| Crystal | Space group | Theory | Result | experiment |
|---|---|---|---|---|
| monoclinic Ag2CO3 | - | hybrid DFT (HSE06) | calculated lowest direct bandgap 2.65 eV; calculated fundamental gap including spin–orbit effects 1.88 eV | optical gap 2.36 eV (from a Tauc plot for an indirect gap, at an unstated temperature, by diffuse reflectance, on a powder) |
| O3 Sc1 Ti1 | R-3 | hybrid DFT (HSE06) | calculated lowest direct bandgap 2.36 eV | - |
| CuMnBr4 | P2 | hybrid DFT (HSE06) | calculated lowest direct bandgap 1.12 eV | - |
| C6H8N2O2S2 | P21/c | r²SCAN+rVV10 | calculated lowest direct bandgap 3.21 eV | - |
| Fr2LiScF6 | Fm-3m | hybrid DFT (HSE06) | calculated lowest direct bandgap 8.81 eV; calculated fundamental gap including spin–orbit effects 8.07 eV; calculated smallest same-k valence-to-conduction gap with SOC 8.07 eV | - |
| C6H6 | Pbca | hybrid DFT (HSE06) | calculated lowest direct bandgap 5.51 eV; calculated fundamental gap including spin–orbit effects 5.37 eV | band gap 7.6 eV (lower end of the quoted range of measured gaps), band gap 8.0 eV (upper end of the quoted range of measured gaps) |
| Ca3WO5Cl2 | Pnma | DFT (r2SCAN) | calculated lowest direct bandgap 3.92 eV; calculated fundamental gap including spin–orbit effects 3.90 eV | - |
| B1 Mn1 O3 | R-3 | hybrid DFT (HSE06) | calculated lowest direct bandgap 1.79 eV | - |
| Cl1 K5 O2 | I4/mcm | hybrid DFT (HSE06) | calculated lowest direct bandgap 2.28 eV; calculated fundamental gap including spin–orbit effects 2.27 eV | - |
| Am1 F6 Zr1 | Cmme | hybrid DFT (HSE06) | calculated lowest direct bandgap 2.15 eV | - |
| MgVF6 | C2/m | hybrid DFT (HSE06) | calculated lowest direct bandgap 3.32 eV | - |
| B1 Ca2 F1 N2 | Pnma | hybrid DFT (HSE06) | calculated lowest direct bandgap 4.13 eV; calculated fundamental gap including spin–orbit effects 4.13 eV | - |